First-principles data

[r2SCAN] La3Cu2Ge4 (space group C2/m), +1.2% uniaxial strain along [100]: cell volume per atom = 22.6 Å3/atom
[PBEsol] trigonal LiRhSe2 (space group P-3m1, trigonal), at 4 GPa: cell length a = 3.727 Å, ρ = 6.753 g/cc, mean nearest-neighbor separation = 2.516 Å
[PBEsol] tetragonal Ti2MnRh2AuGa2 (space group P-4m2, tetragonal): cell volume per atom = 14.0 Å3/atom
[LDA] MgMnCu2N (space group P4/mmm): magnetization M = 0.00 μB per atom
[r2SCAN] W2Co2NiRh (space group C2), +1.6% biaxial strain in the (001) plane, other dimensions held: D(E) averaged from about 0.2 eV below to about 0.2 eV above E_F = 0.979 states/eV per atom, average in-plane normal stress (+ tensile, − compressive) = 9.954 GPa
[optB88-vdW] trigonal NbW3SSe7 (space group P3m1, trigonal): D(E) averaged from about 0.4 eV below to about 0.4 eV above E_F = 0.232 states/eV per atom
[revTPSS] tetragonal NaLiBeGeSe4 (space group I-4, tetragonal), +1% uniaxial deformation along [001], cell otherwise fixed: harmonic average of the effective mass of holes over crystal directions = 0.651 m_e, E(ε) − E(0) = 0.139 meV/atom, tension-positive uniaxial stress = 0.313 GPa
[r2SCAN] tetragonal Ba2TaPbO6 (space group P4/mmm, tetragonal): E_form = -2.62 eV/atom
[PBEsol] tetragonal Cs2TeAt6 (space group I4/mmm, tetragonal): average electron effective mass = 0.13 m_e
[BEEF-vdW] trigonal PtS2 (space group P-3m1, trigonal), using the NiS2 cell parameters: polycrystalline shear modulus in the Voigt-Reuss-Hill approximation = 44.38 GPa, VRH Young's modulus = 115.1 GPa, C11 = 255.7 GPa, C12 = 106.2 GPa, C13 = 73.63 GPa, C33 = 68.25 GPa
[MS-B86bl] orthorhombic Ta2NbB4 (space group Immm, orthorhombic): D(E) averaged from about 0.2 eV below to about 0.2 eV above E_F = 0.270 states/eV per atom
[AM05] monoclinic W4Ge3Si5 (space group Cm, monoclinic), (010)-plane biaxial strain: +3.6%: cell volume per atom = 14.8 Å3/atom
[r2SCAN] cubic Y4Ir7Pb6 (space group Im-3m, cubic), +1% uniaxial deformation along [001], cell otherwise fixed: D(E) averaged from about 0.4 eV below to about 0.4 eV above E_F = 0.382 states/eV per atom, E(ε) − E(0) = 1.550 meV/atom, tension-positive uniaxial stress = 2.326 GPa
[MS2] tetragonal MgMn4S4Te (space group I-4m2, tetragonal): theoretical band gap E_g = 0.32 eV
[r2SCAN] orthorhombic CoSnAl2 (space group Cmcm, orthorhombic): D(E) averaged from about 0.2 eV below to about 0.2 eV above E_F = 0.393 states/eV per atom, polycrystalline shear modulus in the Voigt-Reuss-Hill approximation = 56.63 GPa, VRH Young's modulus = 146.1 GPa, Poisson's ratio (Hill) = 0.290, polycrystalline P-wave velocity = 5.620 km s⁻¹, S-wave velocity of the polycrystalline material = 3.058 km s⁻¹
[r2SCAN] monoclinic KAgPbSe2 (space group P2/c, monoclinic): average electron effective mass = 0.56 m_e
[MACE-MPA-0 (machine-learned potential)] TiCo2NiSi5 (space group P3m1): C44 = 44.25 GPa, Poisson's ratio (Hill) = 0.354, polycrystalline P-wave velocity = 6.912 km s⁻¹, S-wave velocity of the polycrystalline material = 3.286 km s⁻¹, Debye temperature from elastic wave velocities = 460.4 K
[RPA@r²SCAN] Ir2GaB (space group Cmcm): E_form = -0.30 eV/atom
[r²SCAN+D3(BJ)] Sc2Bi2Sb2Te9 (space group Cm): theoretical direct band gap = 0.892 eV
[vdW-DF2] tetragonal VRe8 (space group I4/mmm, tetragonal): theoretical band gap E_g = 0.00 eV
[MACE-MPA-0 (machine-learned potential)] rhombohedral KPbBr3 (space group R-3c, rhombohedral): cell volume per atom = 39.9 Å3/atom
[r2SCAN] tetragonal Sr2CuSeO6 (space group I4/m, tetragonal): ρ = 5.861 g/cc, mean nearest-neighbor separation = 1.990 Å, cell length a = 5.313 Å, lattice constant c = 8.304 Å, avg. NN distance at the Se site (6 neighbors) = 1.824 Å
[PBEsol] rhombohedral Sn7SSe5Te (space group R3m, rhombohedral): cell volume per atom = 26.5 Å3/atom
[MS-B86bl] monoclinic Hf4Pt2In5 (space group P2/m, monoclinic), (001)-plane biaxial strain: -2.25%: D(E) averaged from about 0.4 eV below to about 0.4 eV above E_F = 0.525 states/eV per atom
[PBEsol] Er3PbB (space group Pm-3m): magnetization M = 1.64 μB per atom
[HSE06] orthorhombic Ta6V2Pd (space group Immm, orthorhombic), uniaxial strain ε = +1% along [010]: theoretical band gap E_g = 0.00 eV
[r2SCAN] tetragonal Al2Zr2TeSe (space group P4mm, tetragonal), (110)-plane biaxial strain: +1%: reflectivity at 589 nm = 57.76 %, optical constant n at 589 nm = 2.658, extinction coefficient at 589 nm = 3.434, optical constant n at 193 nm = 1.530, extinction coefficient at 193 nm = 2.322
[LDA] tetragonal Cu3VSe2Te2 (space group I-4m2, tetragonal): harmonic average of the effective mass of holes over crystal directions = 0.503 m_e
[GW (G0W0 from PBEsol)] CuAu-ordered InGaP2 (space group P-4m2), +2.4% biaxial strain in the (001) plane, other dimensions held: theoretical direct band gap = 1.274 eV; vs observed: unstrained InGaP2 (alloy, F-43m): band gap 1.9 eV (295 K)
[PBEsol] Hf3Al (space group Pm-3n): frequency of the lowest Γ-point optical mode (negative values denote imaginary frequencies) = 81.71 cm⁻¹
[CHGNet 0.3.0 (machine-learned potential)] Ge3Si3C2 (space group Pmm2) (remark: doubtful: it relaxed to a cell whose proportions differ from the given one's by over 8%): cell volume per atom = 15.7 Å3/atom
[HSE06+D3(BJ)] Sn2Zr2S7Se (space group P3m1): theoretical direct band gap = 1.887 eV, optical transition energy (median) = 5.738 eV